DFT results

formula  space group  system  functional  result  lab value
Ga2O3 (gallium oxide)  R-3  +2.4% uniaxial strain parallel to [0001]  PBEsol  V/N 10.3 A^3/atom  unstrained Ga2O3 (C2/m): volume 10.44 Å³/atom (273 K, diffraction)
PdCoGeSi  Pm  -  r2SCAN  average DOS within approximately ±0.2 eV of the Fermi level 0.289 states/eV per atom  -
TaMo3S8  Pmm2  -  r2SCAN+D3(BJ)  longest Ta–neighbour distance in the first coordination sphere 2.443 Å  -
Ag9InSnSb  P4mm  +1.6% uniaxial strain parallel to [110]  PBE  a-axis lattice constant 4.261 Å; unit-cell edge length c 12.91 Å; mass per unit volume 9.401 g/cm³; mean NN distance 2.981 Å; distance from silver to the closest atom in its first coordination shell 2.981 Å; longest Ag–neighbour distance in the first coordination sphere 3.069 Å  -